[r2SCAN] Y2Sc2AlN5 in R3m: average volume per atom = 12 A^3/atom
[vdW-DF-cx] trigonal ordered SnSSe0.5Te0.5 in P3m1, +1% uniaxial deformation along [1-100]: electronic density of states near the Fermi level (within about 0.2 eV) = 0.245 states/eV per atom, strain energy per atom = 0.436 meV/atom, axial stress under uniaxial loading (tensile positive) = 0.604 GPa
[optPBE-vdW] HfMg in P4/nmm: average volume per atom = 23 A^3/atom
[r2SCAN] monoclinic scandium(III) sulfide in P21/m: εs = 16
[vdW-DF3-opt2] NaHTe in P21/m: average volume per atom = 23 A^3/atom
[r2SCAN] Y2AgAuS4 in Pm: average ε∞ = 6.897, static refractive index n(0) averaged over directions = 2.626
[HSE06] K2In2Si3GeO12 in P1: ΔE_mix vs. C2/c KInGe2O6 and C2/c KInSi2O6 = 2.711 meV/atom
[PBEsol] rhombohedral Ga3BP4 in R3m, -2% uniaxial deformation along [0001] (remark: doubtful): εs = 12
[r2SCAN] tetragonal Al5CuLa in P4/mmm: intrinsic resistivity at 300 K = 21 μΩ-cm
[r2SCAN-L] rhombohedral GaPd2La in R-3m: formation energy = -0.8 eV/atom
[mBEEF] Tl3BiTe4 in I4/mmm (remark: doubtful: it includes the strain energy of another functional's geometry): formation energy = -0.2 eV/atom
[PBEsol] K2Li4AsSb in Pmm2: lowest zone-centre optic mode frequency (negative when imaginary) = 66.65 cm⁻¹
[PET-OMAD-S (machine-learned potential)] Hf2W3VC6 in P3m1: formation energy = -0.4 eV/atom
[PBEsol0] orthorhombic indium vanadate: calculated band gap = 5.4 eV
[HSE06] orthorhombic ordered MgNi2As0.5P1.5 in Amm2: calculated band gap = 0.0 eV
[PBEsol] rhombohedral Ca2CN2O in R-3m: effective mass of electrons = 0.77 mₑ
[r2SCAN+D3(BJ)] monoclinic PtZrS2Se2 in Pm: highest Γ-point phonon frequency of the simulation cell = 343.1 cm⁻¹
[PBEsol] FeCN2 in P-6m2: total magnetic moment per atom = 0.0 μ_B/atom
[r2SCAN+rVV10] PtPb3SeTe3 in R3m: electronic density of states near the Fermi level (within about 0.2 eV) = 0.428 states/eV per atom
[evGW0@r2SCAN] monoclinic lead metaantimonate in C2/m: calculated lowest direct band-gap energy E_dir = 4.500 eV
[HSE06@PBE] B1 sodium bromide, -2% uniaxial deformation along [110]: calculated band gap = 5.3 eV [experiment: unstrained NaBr (NaCl structure, Fm-3m): band gap 7.5 eV]
[r2SCAN] AgTlGeCl6 in P312: calculated lowest direct band-gap energy E_dir = 1.642 eV
[HISS] rhombohedral Cu3IrMg2 in R-3m: calculated band gap = 0.0 eV
[MACE-MPA-0 (machine-learned potential)] monoclinic InTl2Cs3O6 in C2/m: average volume per atom = 19 A^3/atom
[r2SCAN] monoclinic ordered Sr2AsCl0.5Br0.5 in P2/m, +2% biaxial strain in (100), no Poisson relaxation: εs = 15
[HSE06] cubic Ni4PdSc in F-43m: calculated band gap = 0.0 eV
[SG4] Nb2N in P42/mnm: electronic density of states near the Fermi level (within about 0.2 eV) = 0.674 states/eV per atom
[r2SCAN] cubic PdPt6Mg in Fm-3m: formation energy = -0.4 eV/atom
[GFN1-xTB (tight binding)] trigonal TiSi3C4 in P3m1: average volume per atom = 11 A^3/atom
[PBEsol] monoclinic Ga2ZnSiAsP3 in Cm: calculated band gap = 1.2 eV
[SevenNet-l3i5 (machine-learned potential)] La6Zn4AlIn in I4/mmm: second-order elastic constant C44 = 28.00 GPa, Hill-averaged Poisson ratio = 0.353, longitudinal sound speed in the polycrystalline material = 3.324 km/s, polycrystalline transverse sound velocity = 1.584 km/s, θD from the mean sound velocity = 175.8 K
[PET-OMAD-S (machine-learned potential)] chalcopyrite copper aluminum diselenide: average volume per atom = 21 A^3/atom [experiment: volume 21.54 Å³/atom (diffraction)]